DFT results

Within EAM (force field), NiCo2Fe3 (space group P4/mmm) is found to have a volume of 11 Å³ per atom.

beta-germanium telluride was studied in DFT-PBEsol, where its volume equals 26 Å³ per atom. As measured, it has a volume of 26.81 Å³/atom (diffraction).

ScSbTe3 (space group P2/m) was studied in PBE+D3(BJ), where its volume equals 30 Å³ per atom.

Sc3CuRu2 (space group P-3m1) was studied in PET-MAD-S 1.6 (machine-learned potential), where its volume equals 16 Å³ per atom.

Within PET-OMat-S (machine-learned potential), Al4CoRu (space group I4/mmm) is found to have a volume of 16 Å³ per atom.

Bi2Sb2Se3Te2S (space group Cm) was studied in PET-MAD-S 1.6+D3(BJ) (machine-learned potential), where its volume equals 30 Å³ per atom.

Within MACE-MPA-0+D3(BJ) (machine-learned potential), indium antimonide-I is found to have a volume of 35 Å³ per atom. Experiment gives InSb (F-43m) a volume of 33.98 Å³/atom (diffraction).

NaK3Te2O6 (space group P-3) was studied in SCAN, where its volume equals 18 Å³ per atom.

Within DFT-PBEsol, Au3Pd2 (space group C2/m) is found to have a volume of 16 Å³ per atom.

Pd2SrAs2 (space group P4/nmm) was studied in PET-OMAD-S (machine-learned potential), where its volume equals 20 Å³ per atom.

Ga6P2NAs3 (space group P31m) was studied in DFT-r2SCAN, where its volume equals 20 Å³ per atom.

Within DFT-PBEsol, scandium oxide (space group P-3m1) is found to have a volume of 11 Å³ per atom. Experimentally, Sc2O3 (Ia-3) has a volume of 11.89 Å³/atom (296 K, diffraction).